With r²SCAN+rVV10, we obtain for Ag2 Cd1 S3 Se1 Si1 [Pmn2_1, #31] a mean atomic volume of 22.6 Å³ per atom.
Calculations on 1T-TaS2 [P-3m1, #164] with optB86b-vdW yield a mean atomic volume of 19.2 Å³ per atom. Experiment gives TaS2 (Fmm2) a volume of 35.06 Å³/atom (diffraction).
Calculations on the platinum molybdenum nitride Pt7MoN16 [R-3, #148] with r2SCAN yield a mean atomic volume of 9.5 Å³ per atom.
Calculations on the strontium gallium telluride SrGa2Te4 [Cccm, #66] with HSE06 yield a mean atomic volume of 33.6 Å³ per atom. As measured, SrGa2Te4 (Cccm) has a volume of 32.54 Å³/atom (diffraction).
With r²SCAN+rVV10, we obtain for the gallium aluminum antimonide GaAl4Sb5 [Imm2, #44] a mean atomic volume of 29.1 Å³ per atom.
Calculations on the Y-Th compound YTh31 [Pm-3m, #221] with r2SCAN yield a mean atomic volume of 32.2 Å³ per atom.
Calculations on the W-Ru compound W31Ru [Fm-3m, #225] (spin-paired calculation) with r2SCAN yield a mean atomic volume of 15.8 Å³ per atom.
With r²SCAN+rVV10, we obtain for the Zr-Sn compound Zr5Sn4 [P6_3/mcm, #193] a mean atomic volume of 22.1 Å³ per atom.
With r²SCAN+rVV10, we obtain for Ga1 S2 Sc6 Te3 [C2/m, #12] a mean atomic volume of 21.8 Å³ per atom.
Calculations on palmierite-type Ba3Nb2O8 [R-3m] with HSE06 yield a mean atomic volume of 17.5 Å³ per atom. Measurements on Ba3Nb2O8 (R-3m) find a volume of 17.29 Å³/atom (diffraction).
Calculations on the calcium manganese fluoride Ca4MnF10 [I4/m, #87] with r²SCAN+U yield a mean atomic volume of 13.0 Å³ per atom.
Calculations on the tantalum niobium telluride Ta2NbTe6 [C2/m, #12] with r²SCAN+rVV10 yield a mean atomic volume of 26.8 Å³ per atom.
With r²SCAN+rVV10, we obtain for In2 Mg2 Se3 Te2 [P-3m1, #164] a mean atomic volume of 28.3 Å³ per atom.
With r2SCAN, we obtain for Cl1 Co8 Ni8 Si32 [P4/mmm, #123] (spin-paired calculation) a mean atomic volume of 12.8 Å³ per atom.
Calculations on the strontium cerium oxide SrCeO3 [Pnma, #62] with r2SCAN yield a mean atomic volume of 15.9 Å³ per atom.
Calculations on Hg1 Se4 Si1 Sr1 [Ama2, #40] with r²SCAN+rVV10 yield a mean atomic volume of 27.2 Å³ per atom.
Calculations on γ-TeO2 with r2SCAN yield a mean atomic volume of 15.8 Å³ per atom. Experiment gives TeO2 (P212121) a volume of 15.23 Å³/atom (diffraction).
Calculations on the Fe-Ni compound Fe8Ni [I4/mmm, #139] with PBEsol yield a mean atomic volume of 11.0 Å³ per atom.
With r2SCAN, we obtain for the Rb-Ag-Al compound RbAg3Al2 [P6/mmm, #191] a mean atomic volume of 21.9 Å³ per atom.
Calculations on the nickel iron selenide NiFe2Se4 [C2/m, #12] with r2SCAN yield a mean atomic volume of 18.3 Å³ per atom.
Calculations on As1 S4 Th5 [Immm, #71] with PBEsol yield a mean atomic volume of 23.3 Å³ per atom.
With r2SCAN, we obtain for the potassium cadmium zinc phosphide KCd2Zn2P3 [R-3m, #166] a mean atomic volume of 22.4 Å³ per atom.
With r2SCAN, we obtain for the cobalt indium nitride Co3InN [Pm-3m, #221] a mean atomic volume of 11.2 Å³ per atom.
Calculations on the barium cobalt oxide Ba2CoO4 [Pnma, #62] with r2SCAN yield a mean atomic volume of 16.8 Å³ per atom. In the lab, it shows a volume of 16.52 Å³/atom (diffraction).